Relaxed structures from a DFT study of Li on Nb's site in Nb2O5 (C2/c)

They can include metastable forms and reference structures, such as a clean host or a free molecule. Learned potentials proposed many of the starting structures, and made any amorphous part.

A periodic cell (LiNb19O50, charge -1, net moment 1 μB), relaxed in HSE06 with forces of up to 0.16 eV/Å left:
70
Lattice="6.3972 -7.3394 0.0298 -7.8231 -2.4465 5.3619 -4.9713 -7.3394 -5.4214" pbc="T T T"
O 1.118 -13.91 -4.285
Nb -0.885 -13.4 -4.087
Nb -3.565 -10.943 -4.064
Li -3.242 -6.254 -3.719
O -1.713 -14.982 -3.394
O -1.724 -10.137 -3.396
O -4.199 -9.467 -2.869
O 2.191 -11.932 -2.814
O -0.736 -12.49 -2.572
O -7.124 -10.031 -2.587
O -0.732 -7.615 -2.564
O -3.247 -11.842 -2.09
O 3.19 -9.429 -2.038
O -3.202 -7.029 -1.878
Nb -4.115 -13.298 -1.387
Nb 2.221 -11.03 -1.375
Nb -1.355 -10.904 -1.368
Nb -7.801 -8.532 -1.408
O -6.03 -7.844 -1.419
Nb -1.427 -6.096 -1.363
Nb 2.163 -6.097 -1.365
O -5.965 -12.92 -1.276
O 0.397 -10.314 -1.319
Nb -4.216 -8.484 -1.338
O 0.387 -5.456 -1.317
O -8.763 -11.9 -0.806
O -2.571 -14.39 -0.668
O -2.418 -9.428 -0.707
O 3.953 -6.989 -0.694
O -2.409 -4.532 -0.676
O -4.905 -10.064 -0.155
O 1.458 -2.734 -0.178
O 1.483 -7.591 -0.104
O -4.905 -5.152 -0.135
O -1.486 -11.971 0.04
O -7.971 -14.346 0.116
O -7.78 -9.469 0.082
O -1.448 -2.146 0.106
O -5.91 -15.764 0.243
O -1.427 -7.049 0.152
O -10.196 -10.273 0.515
O -3.996 -12.66 0.638
O -3.948 -7.673 0.697
O 2.413 -5.22 0.721
O -3.926 -2.741 0.746
O -6.746 -11.66 1.246
Nb -4.999 -11.072 1.323
Nb -8.63 -11 1.272
O -0.358 -9.229 1.334
Nb -2.176 -8.582 1.329
O -6.741 -6.772 1.284
Nb -8.584 -6.193 1.32
Nb -2.174 -3.682 1.331
Nb 1.418 -8.593 1.374
Nb -4.981 -6.112 1.366
O -0.359 -4.296 1.37
O -3.155 -10.106 1.974
O -3.089 -5.22 1.999
O -9.407 -7.65 2.057
O -5.671 -9.537 2.524
O 0.767 -7.083 2.634
O -5.579 -4.636 2.569
O -2.156 -7.62 2.827
O -8.558 -5.122 2.753
O -4.649 -7.02 3.36
O -4.646 -2.079 3.358
Nb -2.875 -10.98 3.988
O -1.054 -10.369 3.986
Nb -2.839 -6.087 4.027
Nb -5.646 -3.579 4.067

A periodic cell (LiNb19O50, charge -2), relaxed in HSE06 with forces of up to 0.17 eV/Å left:
70
Lattice="6.3972 -7.3394 0.0298 -7.8231 -2.4465 5.3619 -4.9713 -7.3394 -5.4214" pbc="T T T"
Nb -0.643 -13.567 -4.095
Nb -3.555 -11.061 -4.066
O -5.471 -6.928 -4.055
Li -3.676 -6.318 -3.872
O -1.766 -15.063 -3.384
O -1.757 -10.109 -3.389
O 2.082 -11.968 -2.783
O -4.232 -9.525 -2.829
O -0.753 -12.458 -2.581
O -7.103 -10.062 -2.592
O -0.808 -7.501 -2.644
O -3.275 -11.918 -2.039
O 3.156 -9.453 -2.032
O -3.206 -7.021 -1.899
Nb -1.366 -10.967 -1.501
Nb 2.167 -11.031 -1.37
O 0.352 -10.284 -1.357
Nb -7.793 -8.474 -1.441
O -6.013 -7.875 -1.371
O 0.291 -5.466 -1.415
Nb -4.17 -13.44 -1.285
O -6.01 -12.907 -1.287
Nb -4.207 -8.545 -1.345
Nb -1.519 -6.192 -1.273
Nb 2.078 -6.06 -1.296
O -2.248 -14.192 -0.846
O -8.799 -11.947 -0.763
O -2.43 -9.441 -0.698
O 3.924 -7.037 -0.654
O -2.445 -4.585 -0.722
O -4.967 -9.976 -0.102
O 1.425 -7.603 -0.088
O -4.935 -5.153 -0.109
O 1.422 -2.751 -0.134
O -7.867 -14.461 0.095
O -1.403 -11.865 0.118
O -7.866 -9.459 0.058
O -1.484 -2.216 0.103
O -4.356 -14.841 0.247
O -1.374 -7.057 0.227
O -10.287 -10.297 0.51
O -3.91 -12.4 0.612
O -3.915 -7.663 0.725
O 2.339 -5.225 0.655
O -3.949 -2.776 0.741
Nb -8.672 -10.949 1.215
Nb -8.475 -5.967 1.162
O -6.796 -11.65 1.255
Nb -5.054 -11.03 1.346
O -9.8 -7.43 1.254
O -6.744 -6.795 1.31
O -0.389 -4.345 1.347
O -0.368 -9.254 1.369
Nb -2.185 -8.661 1.357
Nb 1.432 -8.605 1.4
Nb -4.967 -6.138 1.384
Nb -2.179 -3.705 1.352
O -3.159 -10.132 2.033
O -3.117 -5.253 2.019
O -5.67 -9.538 2.595
O -5.611 -4.674 2.587
O 0.721 -7.155 2.685
O -2.17 -7.65 2.831
O -8.597 -5.214 2.785
O -4.675 -7.041 3.385
O -4.664 -2.13 3.379
Nb -2.907 -11.005 4.021
O -1.1 -10.369 3.999
Nb -2.849 -6.12 4.042
Nb -5.692 -3.601 4.078

A periodic cell (LiNb19O50, charge -3, net moment 1 μB), relaxed in HSE06 with forces of up to 0.14 eV/Å left:
70
Lattice="6.3972 -7.3394 0.0298 -7.8231 -2.4465 5.3619 -4.9713 -7.3394 -5.4214" pbc="T T T"
Nb -0.656 -13.544 -4.114
Nb -3.54 -11.035 -4.11
O -5.474 -6.855 -3.977
Li -3.578 -6.19 -3.951
O -1.734 -15.04 -3.382
O -1.734 -10.102 -3.44
O 2.122 -11.914 -2.807
O -4.211 -9.589 -2.788
O -0.922 -12.473 -2.554
O -7.097 -10.043 -2.6
O -0.745 -7.6 -2.59
O -3.154 -11.884 -2.089
O 3.186 -9.426 -2.032
O -3.221 -7.044 -1.921
O -6.059 -12.764 -1.357
Nb -1.364 -10.962 -1.363
Nb 2.19 -11.006 -1.366
O 0.395 -10.286 -1.352
Nb -7.809 -8.505 -1.415
O -6.022 -7.87 -1.364
Nb -1.495 -6.104 -1.413
O 0.346 -5.466 -1.365
Nb -4.218 -8.515 -1.346
Nb 2.12 -6.066 -1.333
Nb -4.396 -13.758 -1.139
O -8.8 -11.926 -0.783
O -2.408 -14.34 -0.66
O -2.433 -9.446 -0.696
O 3.953 -6.992 -0.653
O -2.437 -4.547 -0.697
O -5.005 -15.102 -0.269
O 1.421 -2.697 -0.162
O -4.923 -10.038 -0.12
O 1.472 -7.611 -0.142
O -4.934 -5.136 -0.13
O -7.871 -14.414 0.093
O -1.421 -11.914 0.127
O -7.798 -9.498 0.055
O -1.441 -7.053 0.112
O -1.46 -2.17 0.088
O -10.232 -10.261 0.507
O -3.969 -12.602 0.645
O 2.341 -5.2 0.622
O -3.95 -7.656 0.693
O -3.927 -2.746 0.738
O -6.752 -11.663 1.259
Nb -5.007 -11.062 1.341
Nb -8.649 -10.999 1.252
O -0.362 -9.221 1.338
Nb -2.162 -8.589 1.311
O -6.737 -6.769 1.321
Nb -8.574 -6.165 1.311
O -0.375 -4.303 1.317
Nb -2.184 -3.682 1.333
Nb 1.438 -8.537 1.39
Nb -4.976 -6.103 1.376
O -3.149 -10.093 1.997
O -9.426 -7.602 2.04
O -3.123 -5.226 1.995
O -5.655 -9.539 2.554
O 0.776 -7.09 2.566
O -5.601 -4.635 2.589
O -2.15 -7.599 2.8
O -8.549 -5.095 2.767
O -4.664 -7.024 3.351
O -4.637 -2.101 3.366
Nb -2.868 -10.973 3.995
O -1.074 -10.31 4.015
Nb -2.849 -6.081 4.024
Nb -5.675 -3.555 4.088

A periodic cell (LiNb19O50, charge -4), relaxed in HSE06 with forces of up to 0.16 eV/Å left:
70
Lattice="6.3972 -7.3394 0.0298 -7.8231 -2.4465 5.3619 -4.9713 -7.3394 -5.4214" pbc="T T T"
Nb -0.589 -13.548 -4.089
Nb -3.539 -11.101 -4.016
O -5.405 -6.887 -4.049
Li -3.551 -6.145 -4.015
O -1.723 -15.049 -3.38
O -1.731 -10.118 -3.432
O 2.138 -11.904 -2.807
O -4.235 -9.503 -2.837
O -0.706 -12.503 -2.573
O -7.109 -10.051 -2.609
O -0.743 -7.602 -2.581
O -3.201 -11.836 -2.089
O 3.165 -9.418 -2.015
O -3.217 -7.021 -1.916
O -6.074 -12.733 -1.393
Nb -1.488 -11.073 -1.426
Nb 2.103 -10.981 -1.372
O 0.321 -10.329 -1.376
Nb -7.813 -8.509 -1.412
Nb -4.209 -8.514 -1.363
O -6.03 -7.882 -1.356
Nb -1.518 -6.085 -1.408
Nb 2.119 -6.064 -1.309
O 0.345 -5.47 -1.348
Nb -4.357 -13.642 -1.205
O -8.797 -11.935 -0.771
O -2.384 -14.328 -0.678
O -2.451 -9.435 -0.69
O 3.957 -7.001 -0.672
O -2.451 -4.545 -0.695
O -4.935 -14.973 -0.285
O -4.932 -10.027 -0.118
O 1.475 -7.629 -0.136
O -4.947 -5.135 -0.122
O 1.456 -2.716 -0.082
O -7.842 -14.43 0.073
O -1.445 -11.94 0.12
O -7.803 -9.505 0.062
O -1.446 -7.05 0.111
O -1.467 -2.177 0.093
O -10.222 -10.249 0.526
O 2.369 -5.225 0.641
O -3.96 -12.571 0.671
O -3.959 -7.644 0.71
O -3.937 -2.757 0.734
O -6.751 -11.657 1.268
Nb -8.645 -11.003 1.271
Nb -5.006 -11.043 1.345
Nb -2.151 -8.601 1.286
O -6.75 -6.772 1.33
Nb -8.586 -6.167 1.312
O -0.387 -4.32 1.32
Nb -2.189 -3.689 1.323
O -0.356 -9.219 1.351
Nb 1.449 -8.54 1.406
Nb -4.987 -6.113 1.374
O -3.147 -10.097 1.996
O -9.428 -7.618 2.034
O -3.141 -5.226 1.993
O 0.777 -7.07 2.537
O -5.653 -9.526 2.565
O -5.613 -4.655 2.615
O -2.16 -7.596 2.775
O -8.56 -5.114 2.775
O -4.67 -7.024 3.364
O -4.651 -2.119 3.38
Nb -2.884 -10.976 4
O -1.079 -10.335 4.02
Nb -2.844 -6.085 4.014
Nb -5.689 -3.602 4.128

A periodic cell (LiNb19O50, charge -3, net moment 1 μB), relaxed in HSE06 with forces of up to 0.13 eV/Å left:
70
Lattice="6.3972 -7.3394 0.0298 -7.8231 -2.4465 5.3619 -4.9713 -7.3394 -5.4214" pbc="T T T"
Nb -0.613 -13.555 -4.078
Nb -3.522 -11.051 -4.062
O -5.432 -6.898 -4.027
Li -3.561 -6.185 -3.914
O -1.749 -15.047 -3.367
O -1.747 -10.126 -3.423
O 2.126 -11.902 -2.809
O -4.232 -9.511 -2.834
O -0.741 -12.482 -2.568
O -7.124 -10.055 -2.598
O -0.754 -7.605 -2.588
O -3.249 -11.875 -2.041
O 3.173 -9.42 -2.015
O -3.226 -7.024 -1.916
Nb -4.236 -13.434 -1.376
Nb -1.405 -11.022 -1.414
Nb 2.153 -10.997 -1.368
Nb -7.812 -8.518 -1.419
Nb -4.21 -8.52 -1.357
O -6.046 -7.875 -1.357
Nb -1.507 -6.097 -1.402
O -6.028 -12.837 -1.347
O 0.352 -10.3 -1.348
Nb 2.116 -6.071 -1.306
O 0.347 -5.47 -1.341
O -8.789 -11.953 -0.778
O -2.495 -14.365 -0.682
O -2.446 -9.445 -0.698
O 3.951 -7.001 -0.654
O -2.446 -4.545 -0.687
O -4.861 -14.953 -0.241
O -4.941 -10.026 -0.124
O 1.475 -7.623 -0.131
O -4.942 -5.139 -0.131
O 1.432 -2.719 -0.127
O -7.833 -14.445 0.087
O -1.44 -11.956 0.088
O -7.811 -9.508 0.058
O -1.443 -7.056 0.117
O -1.469 -2.184 0.101
O -10.224 -10.267 0.508
O -3.942 -12.534 0.672
O -3.961 -7.648 0.707
O 2.367 -5.206 0.651
O -3.942 -2.759 0.73
O -6.756 -11.663 1.264
Nb -8.644 -11.002 1.258
Nb -5.007 -11.043 1.344
Nb -2.16 -8.601 1.298
O -6.761 -6.76 1.307
Nb -8.612 -6.155 1.322
Nb -2.167 -3.708 1.334
O -0.353 -9.218 1.354
Nb 1.459 -8.582 1.382
Nb -4.995 -6.114 1.367
O -0.373 -4.324 1.358
O -3.148 -10.09 2.007
O -3.123 -5.23 1.994
O -9.424 -7.611 2.056
O 0.761 -7.023 2.513
O -5.661 -9.527 2.57
O -5.607 -4.646 2.599
O -2.155 -7.605 2.789
O -8.553 -5.103 2.779
O -4.659 -7.023 3.37
O -4.67 -2.102 3.359
Nb -2.884 -10.974 4.012
O -1.078 -10.325 4.026
Nb -2.876 -6.124 4.021
Nb -5.688 -3.577 4.097

A periodic cell (LiNb19O50, charge +1, net moment 1 μB), relaxed in DD-RSH-CAM with forces of up to 0.65 eV/Å left:
70
Lattice="6.3972 -7.3394 0.0298 -7.8231 -2.4465 5.3619 -4.9713 -7.3394 -5.4214" pbc="T T T"
O 1.227 -13.679 -4.138
Nb -0.873 -13.394 -4.082
Nb -3.486 -10.9 -4.035
Li -3.057 -6.615 -3.755
O -1.71 -14.95 -3.358
O -1.713 -10.131 -3.394
O -4.192 -9.471 -2.849
O -0.757 -12.46 -2.589
O -7.133 -10.003 -2.613
O -0.807 -7.581 -2.626
O -3.232 -11.849 -1.999
O 3.106 -9.553 -2.015
O -3.243 -7.013 -1.872
O 0.465 -10.419 -1.381
Nb -7.807 -8.515 -1.405
O -6.025 -7.882 -1.39
Nb -1.468 -6.106 -1.352
Nb -4.163 -13.247 -1.252
O -5.994 -12.864 -1.292
Nb -1.384 -10.952 -1.333
Nb -4.225 -8.489 -1.321
Nb 2.148 -6.098 -1.326
O 0.365 -5.514 -1.32
Nb 2.224 -10.78 -0.884
O -8.783 -11.919 -0.822
O -2.412 -9.455 -0.696
O 3.954 -7.047 -0.66
O -2.48 -4.536 -0.65
O -2.545 -14.365 -0.646
O -4.915 -5.166 -0.151
O 1.458 -2.758 -0.159
O -5.144 -15.163 -0.065
O -4.897 -10.055 -0.106
O -8.014 -14.391 0.012
O 1.469 -7.563 -0.037
O -1.473 -11.958 0.084
O -7.804 -9.493 0.052
O -1.456 -7.061 0.136
O -1.502 -2.22 0.099
O -10.182 -10.333 0.473
O -3.994 -12.622 0.672
O -3.957 -7.682 0.694
O 2.437 -5.219 0.745
O -4.012 -2.707 0.73
O -5.95 -14.974 0.891
O -6.743 -11.669 1.252
Nb -8.586 -11.015 1.255
O -0.386 -9.19 1.349
Nb -2.233 -8.588 1.332
O -6.764 -6.76 1.301
Nb -5.015 -11.022 1.371
Nb -8.609 -6.206 1.352
Nb -5.015 -6.116 1.374
O -0.293 -4.328 1.441
Nb -2.027 -3.724 1.383
Nb 1.287 -8.387 1.528
O -3.178 -10.114 2.049
O -3.085 -5.202 1.987
O -9.513 -7.598 2.099
O -5.686 -9.577 2.588
O -5.576 -4.65 2.564
O 0.713 -7.025 2.686
O -2.167 -7.607 2.798
O -8.591 -5.099 2.755
O -4.685 -7.045 3.32
O -4.669 -2.076 3.339
Nb -2.826 -10.984 4.014
Nb -2.866 -6.075 3.969
O -7.452 -3.046 4.045
Nb -5.625 -3.588 4.058

A periodic cell (LiNb19O50), relaxed in DD-RSH-CAM with forces of up to 0.51 eV/Å left:
70
Lattice="6.3972 -7.3394 0.0298 -7.8231 -2.4465 5.3619 -4.9713 -7.3394 -5.4214" pbc="T T T"
O 1.055 -14.193 -4.456
Nb -0.815 -13.428 -4.111
Nb -3.559 -10.949 -4.072
Li -3.375 -6.253 -3.72
O -1.715 -14.959 -3.378
O -1.702 -10.108 -3.391
O -4.165 -9.484 -2.859
O 2.141 -11.964 -2.808
O -0.697 -12.481 -2.625
O -7.133 -10.012 -2.591
O -0.732 -7.566 -2.556
O -3.214 -11.847 -2.117
O 3.165 -9.456 -2.03
O -3.198 -7.024 -1.892
Nb -4.054 -13.286 -1.374
Nb 2.182 -11.107 -1.35
Nb -1.347 -10.909 -1.402
Nb -7.78 -8.512 -1.4
Nb -4.195 -8.489 -1.353
O -6.008 -7.86 -1.423
Nb -1.44 -6.089 -1.35
O -5.929 -12.948 -1.26
O 0.399 -10.324 -1.322
Nb 2.154 -6.076 -1.35
O 0.382 -5.471 -1.298
O -8.768 -11.907 -0.798
O -2.402 -9.428 -0.69
O 3.919 -7.008 -0.713
O -2.438 -4.54 -0.66
O -2.552 -14.375 -0.624
O -6.133 -16.35 -0.27
O -4.902 -10.04 -0.169
O 1.454 -2.702 -0.156
O 1.484 -7.576 -0.069
O -4.92 -5.148 -0.1
O -1.482 -11.971 -0.002
O -7.873 -14.398 0.063
O -7.773 -9.462 0.067
O -1.44 -7.043 0.144
O -1.513 -2.175 0.087
O -10.174 -10.234 0.557
O -3.971 -12.596 0.657
O -3.962 -7.655 0.682
O 2.473 -5.201 0.696
O -3.938 -2.73 0.754
O -6.747 -11.617 1.236
Nb -8.624 -10.965 1.31
Nb -5.017 -11.018 1.303
Nb -2.166 -8.597 1.304
O -6.747 -6.706 1.316
Nb -2.194 -3.669 1.348
O -0.361 -9.192 1.381
Nb 1.436 -8.568 1.393
Nb -8.575 -6.105 1.351
Nb -4.967 -6.139 1.387
O -0.361 -4.245 1.363
O -3.16 -10.069 1.983
O -3.114 -5.199 2.023
O -9.407 -7.525 2.1
O -5.663 -9.535 2.547
O -5.6 -4.61 2.608
O 0.791 -7.088 2.683
O -2.169 -7.582 2.789
O -8.458 -4.961 2.765
O -4.66 -7.016 3.35
O -4.633 -2.087 3.383
Nb -3.044 -11.049 3.981
Nb -2.769 -6.129 3.994
Nb -5.468 -3.639 4.112
O -1.079 -10.162 4.335

A periodic cell (LiNb19O50, charge -1, net moment 1 μB), relaxed in DD-RSH-CAM with forces of up to 0.27 eV/Å left:
70
Lattice="6.3972 -7.3394 0.0298 -7.8231 -2.4465 5.3619 -4.9713 -7.3394 -5.4214" pbc="T T T"
O 1.061 -13.938 -4.237
Nb -0.914 -13.392 -4.087
Nb -3.571 -10.927 -4.057
Li -3.242 -6.257 -3.704
O -1.719 -14.973 -3.377
O -1.723 -10.121 -3.395
O 2.194 -11.933 -2.778
O -4.188 -9.472 -2.85
O -0.76 -12.472 -2.589
O -7.133 -10.017 -2.609
O -0.759 -7.598 -2.6
O -3.252 -11.84 -2.102
O 3.193 -9.433 -2.049
O -3.202 -7.041 -1.878
Nb -4.098 -13.293 -1.389
Nb 2.23 -11.026 -1.361
Nb -1.353 -10.901 -1.376
Nb -7.802 -8.546 -1.417
O -6.027 -7.884 -1.404
Nb -1.431 -6.1 -1.368
Nb 2.169 -6.106 -1.364
O -5.956 -12.962 -1.271
O 0.399 -10.333 -1.319
Nb -4.21 -8.492 -1.329
O 0.387 -5.499 -1.325
O -8.752 -11.926 -0.802
O -2.568 -14.397 -0.66
O -2.413 -9.43 -0.701
O 3.946 -7.001 -0.692
O -2.41 -4.542 -0.672
O 1.473 -2.722 -0.159
O -4.883 -10.056 -0.135
O 1.498 -7.585 -0.085
O -4.89 -5.135 -0.11
O -1.496 -11.972 0.016
O -7.971 -14.375 0.086
O -7.79 -9.481 0.058
O -1.43 -7.053 0.132
O -1.47 -2.158 0.076
O -5.956 -15.807 0.311
O -10.176 -10.284 0.49
O -3.989 -12.649 0.628
O -3.943 -7.662 0.687
O 2.403 -5.203 0.711
O -3.928 -2.729 0.74
O -6.733 -11.635 1.244
Nb -4.99 -11.067 1.327
Nb -8.625 -11.004 1.26
O -0.354 -9.192 1.337
Nb -2.179 -8.575 1.318
O -6.738 -6.733 1.281
Nb -8.584 -6.176 1.312
Nb -2.186 -3.675 1.325
Nb 1.423 -8.581 1.386
Nb -4.977 -6.105 1.37
O -0.363 -4.253 1.362
O -3.146 -10.087 1.984
O -3.082 -5.21 2.005
O -9.4 -7.62 2.064
O -5.659 -9.544 2.535
O 0.784 -7.084 2.648
O -5.562 -4.649 2.583
O -8.568 -5.093 2.726
O -2.162 -7.609 2.802
O -4.652 -7.035 3.345
O -4.65 -2.09 3.356
Nb -2.875 -10.977 3.982
O -1.045 -10.396 4.001
Nb -2.834 -6.104 4.017
Nb -5.639 -3.59 4.064

A periodic cell (LiNb19O50, charge -2), relaxed in DD-RSH-CAM with forces of up to 0.15 eV/Å left:
70
Lattice="6.3972 -7.3394 0.0298 -7.8231 -2.4465 5.3619 -4.9713 -7.3394 -5.4214" pbc="T T T"
Nb -0.662 -13.566 -4.105
Nb -3.557 -11.054 -4.062
O -5.493 -6.902 -4.041
Li -3.685 -6.306 -3.869
O -1.77 -15.057 -3.375
O -1.754 -10.095 -3.385
O -4.221 -9.534 -2.81
O 2.095 -11.966 -2.748
O -0.833 -7.486 -2.673
O -0.777 -12.443 -2.608
O -7.118 -10.053 -2.609
O -3.281 -11.923 -2.047
O 3.159 -9.464 -2.035
O -3.21 -7.038 -1.882
Nb -1.367 -10.967 -1.519
Nb 2.175 -11.034 -1.352
O 0.351 -10.313 -1.36
Nb -7.794 -8.477 -1.444
O -6.014 -7.91 -1.373
O 0.292 -5.508 -1.413
Nb -4.157 -13.438 -1.282
O -6.009 -12.957 -1.277
Nb -4.205 -8.562 -1.333
Nb -1.529 -6.203 -1.275
Nb 2.079 -6.069 -1.293
O -2.243 -14.204 -0.843
O -8.786 -11.968 -0.76
O -2.43 -9.45 -0.696
O -2.441 -4.598 -0.718
O 3.926 -7.05 -0.645
O -4.954 -9.963 -0.078
O 1.442 -7.596 -0.066
O -4.917 -5.141 -0.086
O 1.432 -2.742 -0.117
O -7.869 -9.47 0.039
O -7.893 -14.477 0.075
O -1.416 -11.866 0.092
O -1.501 -2.228 0.081
O -1.386 -7.071 0.209
O -4.343 -14.816 0.269
O -10.268 -10.308 0.488
O -3.91 -12.38 0.6
O 2.325 -5.213 0.649
O -3.913 -7.656 0.72
O -3.954 -2.764 0.738
Nb -8.471 -5.944 1.148
Nb -8.664 -10.945 1.203
O -6.785 -11.623 1.254
O -9.789 -7.394 1.258
O -6.741 -6.754 1.303
O -0.394 -4.306 1.348
Nb -2.191 -3.697 1.35
Nb -5.043 -11.024 1.355
O -0.37 -9.222 1.372
Nb -2.19 -8.659 1.35
Nb 1.434 -8.597 1.412
Nb -4.96 -6.135 1.387
O -3.152 -10.123 2.044
O -3.113 -5.245 2.023
O -5.659 -9.551 2.614
O -5.593 -4.688 2.602
O 0.736 -7.161 2.704
O -2.18 -7.645 2.811
O -8.602 -5.194 2.761
O -4.68 -7.056 3.377
O -4.671 -2.143 3.373
Nb -2.91 -11.011 4.014
O -1.096 -10.403 4.01
Nb -2.854 -6.138 4.034
Nb -5.689 -3.611 4.076

A periodic cell (LiNb19O50, charge -3, net moment 1 μB), relaxed in DD-RSH-CAM with forces of up to 0.18 eV/Å left:
70
Lattice="6.3972 -7.3394 0.0298 -7.8231 -2.4465 5.3619 -4.9713 -7.3394 -5.4214" pbc="T T T"
Nb -0.666 -13.531 -4.108
Nb -3.551 -11.014 -4.118
O -5.499 -6.848 -3.967
Li -3.603 -6.195 -3.931
O -1.741 -15.025 -3.363
O -1.735 -10.096 -3.446
O 2.139 -11.906 -2.782
O -4.197 -9.587 -2.781
O -0.905 -12.449 -2.578
O -7.108 -10.033 -2.616
O -0.774 -7.589 -2.623
O -3.226 -11.862 -2.079
O 3.194 -9.427 -2.039
O -3.224 -7.054 -1.918
Nb -1.343 -10.974 -1.394
Nb 2.205 -11.005 -1.353
Nb -7.8 -8.506 -1.418
O -6.016 -7.912 -1.351
Nb -1.503 -6.115 -1.422
O 0.348 -5.516 -1.363
O -6.067 -12.819 -1.342
O 0.398 -10.308 -1.337
Nb -4.203 -8.53 -1.335
Nb 2.123 -6.078 -1.323
Nb -4.407 -13.79 -1.099
O -8.795 -11.944 -0.785
O -2.411 -14.354 -0.653
O -2.428 -9.457 -0.701
O 3.949 -7 -0.65
O -2.439 -4.556 -0.696
O -5.008 -15.125 -0.244
O 1.42 -2.692 -0.165
O -4.899 -10.038 -0.1
O 1.49 -7.595 -0.106
O -4.916 -5.124 -0.111
O -7.805 -9.514 0.033
O -7.896 -14.432 0.074
O -1.436 -11.925 0.084
O -1.445 -7.061 0.092
O -1.474 -2.173 0.06
O -10.219 -10.277 0.485
O -3.973 -12.604 0.642
O 2.329 -5.18 0.631
O -3.945 -7.647 0.683
O -3.922 -2.729 0.736
Nb -8.648 -11 1.235
O -6.742 -11.635 1.262
O -0.359 -9.187 1.342
Nb -2.161 -8.585 1.299
O -6.729 -6.729 1.315
Nb -8.567 -6.147 1.306
O -0.384 -4.258 1.304
Nb -2.194 -3.669 1.327
Nb -5.002 -11.057 1.353
Nb 1.442 -8.523 1.413
Nb -4.968 -6.096 1.376
O -3.144 -10.076 2.001
O -3.117 -5.215 1.998
O -9.394 -7.57 2.059
O -5.647 -9.551 2.577
O 0.788 -7.101 2.605
O -5.581 -4.64 2.596
O -8.551 -5.065 2.737
O -2.163 -7.592 2.774
O -4.668 -7.039 3.343
O -4.635 -2.115 3.36
Nb -2.864 -10.966 3.989
O -1.068 -10.333 4.012
Nb -2.86 -6.097 4.015
Nb -5.67 -3.565 4.08

A periodic cell (LiNb19O50, charge -4), relaxed in DD-RSH-CAM with forces of up to 0.17 eV/Å left:
70
Lattice="6.3972 -7.3394 0.0298 -7.8231 -2.4465 5.3619 -4.9713 -7.3394 -5.4214" pbc="T T T"
Nb -0.611 -13.544 -4.1
Nb -3.536 -11.087 -4.018
O -5.439 -6.876 -4.042
Li -3.572 -6.144 -4.003
O -1.73 -15.041 -3.365
O -1.724 -10.102 -3.434
O 2.145 -11.905 -2.772
O -4.223 -9.502 -2.82
O -0.724 -12.49 -2.6
O -7.122 -10.044 -2.626
O -0.77 -7.588 -2.612
O -3.194 -11.824 -2.109
O 3.173 -9.424 -2.021
O -3.22 -7.033 -1.903
O -6.078 -12.779 -1.389
Nb -1.488 -11.072 -1.447
Nb 2.108 -10.98 -1.355
O 0.326 -10.351 -1.378
Nb -7.818 -8.516 -1.414
Nb -4.206 -8.526 -1.351
O -6.033 -7.917 -1.354
Nb -1.53 -6.093 -1.412
O 0.344 -5.513 -1.352
Nb 2.116 -6.071 -1.304
Nb -4.356 -13.652 -1.187
O -8.786 -11.955 -0.769
O -2.383 -14.342 -0.669
O -2.452 -9.442 -0.686
O 3.953 -7.015 -0.666
O -2.447 -4.557 -0.686
O -4.929 -14.972 -0.27
O -4.917 -10.023 -0.096
O 1.49 -7.617 -0.107
O -4.933 -5.122 -0.1
O 1.467 -2.704 -0.073
O -7.805 -9.519 0.041
O -7.863 -14.448 0.051
O -1.462 -11.946 0.085
O -1.45 -7.056 0.097
O -1.482 -2.186 0.072
O -10.204 -10.261 0.505
O 2.353 -5.211 0.632
O -3.962 -12.564 0.657
O -3.959 -7.635 0.703
O -3.937 -2.743 0.732
O -6.738 -11.633 1.269
Nb -8.641 -11.002 1.256
Nb -2.152 -8.594 1.279
O -6.743 -6.731 1.325
Nb -8.582 -6.151 1.306
O -0.386 -4.281 1.328
Nb -2.197 -3.681 1.318
Nb -4.998 -11.037 1.359
O -0.358 -9.189 1.351
Nb 1.451 -8.533 1.423
Nb -4.975 -6.108 1.379
O -3.14 -10.082 2.004
O -3.134 -5.216 1.998
O -9.407 -7.585 2.051
O -5.645 -9.539 2.585
O 0.792 -7.081 2.567
O -5.593 -4.665 2.626
O -8.564 -5.086 2.748
O -2.169 -7.591 2.756
O -4.676 -7.039 3.353
O -4.657 -2.131 3.375
Nb -2.884 -10.979 3.997
O -1.073 -10.366 4.031
Nb -2.853 -6.103 4.004
Nb -5.682 -3.614 4.128
